Computed values

Compound, Symmetry, System, Functional, Remark, Result, measured
2H-CGe, -, at 1.5 gigapascals, GW (G0W0@PBEsol), -, calculated band gap 3.14 eV, -
AuGeSc, P63mc, -, PET-OMat-S (machine-learned potential), -, volume 19.0 Å³/atom, volume 18.34 Å³/atom (diffraction)
γ-TiAl, P4/mmm, at 5 GPa, DFT (PBEsol), -, lowest optical phonon at the zone centre (negative if imaginary) 285.1 cm⁻¹; resistivity from phonons at 300 K (in the basal plane) 15.43 μΩ cm; resistivity from phonons at 300 K (along c) 29.04 μΩ cm; electron-phonon coupling constant λ 0.436; electrons' mean free path at 300 K 5.354 nm, TiAl (phase not stated) at ambient pressure: resistivity 48.5 μΩ cm (fused sample)
hexagonal close-packed Al, -, -, DFT (PBEsol), -, phonon-limited resistivity at 300 K 2.7 μΩ cm, Al (Fm-3m): resistivity 2.82 μΩ cm (300 K)
ordered AlSb0.5As0.5, P-4m2, -, PET-OMAD-S (machine-learned potential), -, transverse speed of sound in a polycrystal 2.854 km/s; elastic Debye temperature 319.3 K, -
fluoroperovskite CaCsF3, -, -, GW (G0W0@PBE), -, calculated smallest direct gap 10.42 eV, -
rock-salt BaO, Fm-3m, -, DFT (LDA), without LO-TO splitting, top optical phonon 107 cm-1, highest zone-centre phonon 146 cm⁻¹ (infrared TO mode)
C15 ZrMo2, Fd-3m, -1.2% biaxial strain in the (001) plane, DFT (PBEsol), -, "resistivity times mean free path, ρλ (along c) 10.97 10⁻¹⁶ Ω m²; energy relative to the unstrained cell 4.062 meV/atom; mean in-plane stress, positive in tension -3.012 GPa", -
InGaN2, R-3m, -, DFT (PBEsol), -, bulk modulus 199 GPa, -
antifluorite Na2S, -, -, DFT (PBE), -, mean electron mass 0.29 m_e, -
BInN2, P-4m2, -, DFT (PBEsol), without LO-TO splitting, top optical phonon 881 cm-1, -
AlCuNi, P3m1, -, DFT (LDA), -, volume 11.6 Å³/atom, -
CuRhTi2, P4/mmm, -, PET-OMat-S (machine-learned potential), -, volume 14.7 Å³/atom, -
delta-WN, P-6m2, on the lattice of WC, DFT (PBEsol), -, mean distance to the nearest neighbour 2.191 Å; mean distance from the N site to its 6 nearest neighbours 2.191 Å, -
rock-salt BrNa, -, uniaxially strained by -2% along [001], HSE06@PBE, -, calculated smallest direct gap 5.348 eV, "unstrained BrNa (NaCl structure, Fm-3m): band gap 7.5 eV (approximate value)"
zinc-blende CdS, -, at 2 gigapascals, DFT (PBE), without LO-TO splitting, top optical phonon 230 cm-1, "CdS (F-43m): highest zone-centre phonon 246 cm⁻¹ (film, 4.1 nm, 100 K, in situ resonant Raman)"